Calculated properties

1. Al₂B₄N₃P₃ in C222, No. 21, +3% [100] uniaxial strain: DFT (r2SCAN) lowest optical phonon at the zone centre (negative if imaginary) 179.2 cm⁻¹, mean lattice thermal conductivity at 300 K 25.64 W/(m K), mean lattice thermal conductivity at 300 K with a single isotope of each element 25.84 W/(m K)
2. Cd₃Hg₂S₄Se in R3m, No. 160, ε_biax = +1% in the (0001) plane: PET-OMat-S (machine-learned potential) lowest optical phonon at the zone centre (negative if imaginary) 22.87 cm⁻¹
3. GaCoRuTi in F-43m, No. 216: DFT (LDA) lowest optical phonon at the zone centre (negative if imaginary) 236.0 cm⁻¹
4. AgLaSrSe₃ in Cmcm, No. 63: MACE-MPA-0 (machine-learned potential) lowest optical phonon at the zone centre (negative if imaginary) 40.16 cm⁻¹
5. wurtzite MgTe in P63mc, +4.5% shear strain between [11-20] and [0001]: DFT (r2SCAN) lowest optical phonon at the zone centre (negative if imaginary) 41.89 cm⁻¹, mean lattice thermal conductivity at 300 K 15.32 W/(m K), lattice thermal conductivity across the c axis at 300 K 14.72 W/(m K), lattice thermal conductivity along the c axis at 300 K 16.54 W/(m K), mean lattice thermal conductivity at 300 K with a single isotope of each element 16.22 W/(m K)
6. CuAu₂ in I4/mmm, No. 139: DFT (r2SCAN) lowest optical phonon at the zone centre (negative if imaginary) 70.53 cm⁻¹, resistivity from phonons at 300 K (in the basal plane) 3.217 μΩ cm, resistivity from phonons at 300 K (along c) 3.653 μΩ cm, electron-phonon coupling constant λ 0.219, electrons' mean free path at 300 K 26.21 nm
7. Mg₂PbS₂Se in Cmc2₁, No. 36: hybrid DFT (HSE06) lowest optical phonon at the zone centre (negative if imaginary) 47.96 cm⁻¹
8. akimotoite (MgSiO₃), uniaxially strained by +1.5% along [1-100], zero transverse strain: DFT (PBEsol) lowest optical phonon at the zone centre (negative if imaginary) 272.9 cm⁻¹, mean electronic relative permittivity 3.223, long-wavelength refractive index (mean over directions) 1.795 [measured: unstrained MgSiO3 (Pbca): electronic permittivity = 2.76 (along a, 60 K, polarised infrared reflectance); unstrained MgSiO3 (clinoenstatite, P21/c): refractive index = 1.66 (at 589 nm)]